Compound; Space group; Case; measured; Theory; Remark; Result
CuScSe2; I-42d; (110) surface, 8.0 Å film; -; DFT-r2SCAN; -; calculated electronic band gap 1.0 eV
CoFeB(110) surface; Fmmm; 5.3 Å thick; -; DFT-PBEsol; -; surface formation energy 3.1 J/m²
LuS; P63/mmc; (10-10) surface, 15.7 Å film; -; MACE-MPA-0 (machine-learned potential); -; surface formation energy 0.8 J/m²
corundum-type In2O3; R-3c; (10-11) surface, 6.9 Å film; -; DFT-PBE; -; "mean distance to the closest neighbouring atom 2.128 Å; extent of the slab's atomic coordinates along the surface normal 4.761 Å; minimum distance between any two atoms 2.080 Å"
ordered SnSe0.5S1.5; P1; -; -; PBE0; -; calculated electronic band gap 3.3 eV
GeSiO4; Pc; Ga substituting for Si, 1 in 4; -; DFT-r2SCAN; -; "net μ_spin per cell 1 μB; max. atomic spin moment ms 0.200 μB"
rock salt NaCl; -; -; bulk modulus = 24 GPa (rock salt); DFT-PBEsol; -; bulk modulus B0 27 GPa
NaLaO2; R-3m; Zn substituting for Na, 1 in 7; -; DFT-PBEsol; doubtful: the result may have an error that comes from the set-up or the analysis; ⟨d⟩ from the doped site to its 6 NNs 2.645 Å
ordered MgSn0.5Si0.5N2; I-4; Si_Sn⁰, 40-atom supercell, elemental reference states; -; PBE+D3(BJ); doubtful: the cell isn't fully relaxed; E_f -3.1 eV
Al2GaSbAs2(100) surface; I-4m2; 4.2 Å thick; -; DFT-PBE; -; calculated electronic band gap 1.2 eV
ordered MoS0.75Se0.5Te0.75; Cm; Bi_Te (site 3 of 3), sublattice concentration 1/6; -; PBE+D3(BJ); -; substitution energy E_sub 1.1 eV
ordered LiTa0.5Nb0.5O3; R3; Pb_Li (site 1 of 2), sublattice concentration 1/8; -; DFT-PBEsol; doubtful; "net μ_spin per cell 0.048 μB; max. atomic spin moment ms 0.005 μB"
InAlO3; R3c; -; -; DFT-PBE; -; hole conductivity effective mass (directional harmonic mean) 2.794 m₀
Ga5InP5As; P3m1; Ti_Ga (site 4 of 5), 20% Ti doping; -; DFT-HSE06; -; "calculated gap between the highest occupied and lowest unoccupied levels 0.000 eV; net μ_spin per cell 1 μB; max. atomic spin moment ms 0.865 μB"
ordered PtSSe0.5Te0.5; P3m1; Sb_Se, sublattice concentration 1/4; -; rev-vdW-DF2; -; density of states within about 0.4 eV of the Fermi energy 0.258 states/eV per atom
Ta2NbC3; P-3m1; (10-10) surface, 5.4 Å film; -; DFT-PBE; doubtful: it includes the strain energy of another functional's geometry; surface formation energy 3.4 J/m²
cubic cadmium(II) fluoride(111) surface; -; 19.0 Å thick; bulk CdF2 (Fm-3m): smallest direct gap = 8.4 eV; HSE06@PBE; -; calculated Eg (direct) 5.310 eV
ordered Ge0.5Sn2.5N4; Pm; -; -; GLLB-SC; -; effective mass of electrons 0.15 m₀
Bi2Te3; R-3m; sheet, 1 layer; Bi2Te3 (R-3m): ionisation energy = 5.3 eV (photoemission threshold); AM05; -; ionisation energy 5.3 eV
ordered In0.5Al0.5Sb0.5As0.5; P3m1; V_Al⁰ (next to 4 As), cell size N_atoms = 36; -; DFT (LDA); doubtful: the moment doesn't fit the electron count, so bands are partly filled on this k-mesh; calculated gap between the highest occupied and lowest unoccupied levels 0.000 eV
WC-type niobium mononitride; -; -; -; DFT-PBEsol; -; density of states within about 0.4 eV of the Fermi energy 0.127 states/eV per atom
tantalum hemicarbide; P-31m; -; -; DFT-PBE; -; "elastic stiffness constant C33 481.3 GPa; elastic stiffness constant C44 150.8 GPa"
ordered YTa0.5Nb0.5O4; C2; P_O (site 2 of 4), 6.25% P doping; -; DFT-PBEsol; -; "calculated largest gap near EF 1.317 eV; calculated gap between the highest occupied and lowest unoccupied levels 0.418 eV"
rutile rhodium dioxide; -; H_i⁰, 24-atom supercell, O-rich conditions; -; DFT-PBE; -; E_f -0.6 eV
fcc platinum(110) surface; -; 4.2 Å thick; -; DFT-PBE; -; density of states within about 0.2 eV of the Fermi energy 2.687 states/eV per atom
NbBiLi2O6; R-3; -; -; DFT (LDA); -; atomic volume 11 Å^3/atom
GaSbP6(11-20) surface; R3m; 10.9 Å thick; -; PET-OMAD-S (machine-learned potential); -; surface formation energy 0.4 J/m²
antimony oxybromide; P4/nmm; V_Br⁰, cell size N_atoms = 24; -; PBE+D3(BJ); doubtful: the moment doesn't fit the electron count, so bands are partly filled on this k-mesh; "net μ_spin per cell 0.626 μB; max. atomic spin moment ms 0.037 μB"
L21 Zn2AuCu; -; -; -; RPBE; -; density of states within about 0.4 eV of the Fermi energy 0.251 states/eV per atom
ScNbInC; P-6m2; neutral C vacancy, 32-atom cell, from the pure elements; -; DFT-PBE; doubtful: it includes the strain energy of another functional's geometry; E_f 2.8 eV
L12 Pt3V(111) surface; -; 11.3 Å thick; -; DFT-PBEsol; -; vacuum work function 5.3 eV
BaAg2O2; I41/amd; -; -; DFT-PBEsol; -; "lattice constant a 5.816 Å; c-axis length 10.74 Å; ρ_calc 7.036 g/cc; mean distance to the closest neighbouring atom 2.160 Å; average bond length from Ba to its 6 closest atoms 2.799 Å"